DFT results

compound & symmetry & system & functional & remark & result & experiment \\
\hline
Ga₂Ti₅N₃(01-12) surface & R-3m, no. 166 & - & the study of adsorption in HSE06+D4 (starting from r2SCAN's structures) & - & adsorption energy ΔE_H calculated with HSE06+D4 -0.72 eV; HSE06-D4 adsorption energy of OH -1.57 eV; E_ads(H) − E_ads(OH) (HSE06+D4) 0.85 eV & - \\
Sr₂AlCrAsO₃ & P4/nmm, no. 129 & - & r2SCAN & - & shear modulus of elasticity 63 GPa; E 156 GPa & - \\
Zr₂Ni₃Al₅ & R3m, no. 160 & - & r2SCAN & the magnetic order is undecided & maximum atomic magnetic moment μ_max 0.13 μ_B; μ_0M_s 0.01 T; unsigned degree of spin polarisation at E_F 0.00 %; magnetic energy difference ΔE = E_other − E_FM (lowest-energy other order) -1 meV per magnetic atom & - \\
HfNF & R-3m, no. 166 & - & HSE06 & - & theoretical smallest direct gap 3.88 eV; density 7.78 g/cm³ & - \\
ScW(PO₄)₃ & R-3, no. 148 & - & r2SCAN & - & bulk modulus 56 GPa & - \\
In₄Sb₃Se(213) surface & I-42m, no. 121 & - & r2SCAN+rVV10 & - & surface formation energy 0.42 J/m2 & - \\
LT-ZrMo₂O₈ & - & - & DD-r2SCANH with spin-orbit coupling & - & lowest direct band-to-band transition energy minus band gap in DD-r2SCANH 0.15 eV & - \\
SmAlO₃ & Pnma, no. 62 & - & HSE06 & - & average volume per atom 10.4 Å³/atom & volume 10.46 Å³/atom (diffraction) \\
MgMnTe2 & R3m & - & r2SCAN+rVV10 & - & maximum atomic magnetic moment μ_max 4.38 μ_B; μ_0M_s 0.00 T; magnetic energy difference ΔE = E_other − E_FM (lowest-energy other order) -53 meV per magnetic atom & - \\
MgCdTeSe & R3m, no. 160 & - & r2SCAN+rVV10 & - & theoretical band gap 1.50 eV & - \\
CuMg2GaTe4 & I-42m & - & HSE06+D3 & - & theoretical band gap 2.02 eV & - \\
quadruple perovskite Cu₃Mn₄ThO₁₂(100) surface & - & - & r2SCAN & - & surface formation energy 1.46 J/m2 & - \\
Cs₃Y₃HgCd₂Se₉(010) surface & Cmcm, no. 63 & - & r2SCAN+rVV10 & - & ionization potential (IP) 3.46 eV & - \\
stibioclaudetite (SbAsO3) & P21/c & Ge on Sb's site & r2SCAN+rVV10, against HSE06's band edges & - & donor ionization energy 3.78 eV; acceptor ionization energy ΔE_A from the valence band edge 1.77 eV; ionisation energy of the defect's deepest level with respect to the closer band edge 1.77 eV & - \\
C₆H₁₂O & Pc, no. 7 & - & r2SCAN+rVV10 & - & formation energy -0.27 eV/atom & - \\
Nb₅C₂ & C2/c, no. 15 & dilute Cl impurity & r2SCAN & - & enthalpy of solution of Cl substituting for C 0.08 eV; E_sol(Cl_C) at the solubility limit 2.29 eV; volume change per Cl atom substituting for C 9.2 Å^3 & - \\
In₃GaBi₄ & P-43m, no. 215 & interstitial Ni (Niᵢ) & r2SCAN+rVV10 & - & volume change on inserting one Ni atom -90.4 Å^3; total magnetic moment of the cell with one extra Ni atom relative to the pristine cell 0.00 μ_B & - \\
K2Pd2Ge & R-3m & - & r2SCAN+rVV10 & - & elongation of the Wulff shape 1; flatness of the Wulff construction 2.81; dominant facet family's share of the equilibrium crystal shape (ECS) area 54 %; mean surface energy of the equilibrium morphology 0.32 J/m2; E_form (5 nm NP) -0.164 eV/atom; degree of sphericity of the equilibrium crystal habit 0.78 & - \\
LuCuAl & Imma, no. 74 & - & r2SCAN & - & formation energy -0.42 eV/atom & - \\
KHg2-type SrAl₂ & - & - & r2SCAN & - & bulk modulus 47 GPa & - \\
Mo₂Te₃Se & P-6m2, no. 187 & neutral Mo vacancy (V_Mo), Mo-rich & r2SCAN+rVV10 & - & defect formation enthalpy ΔH_f 3.85 eV & - \\
Ag₂In₂Te₃Se & C2, no. 5 & - & r2SCANh & - & theoretical band gap 1.03 eV & - \\
K2U2O7 & P21/c & - & HSE06 & - & average volume per atom 16.8 Å³/atom & K2U2O7 (P21): volume 15.93 Å³/atom (diffraction) \\
Li3Pb & Fm-3m & (110) surface & r2SCAN & - & vacuum work function 3.79 eV & - \\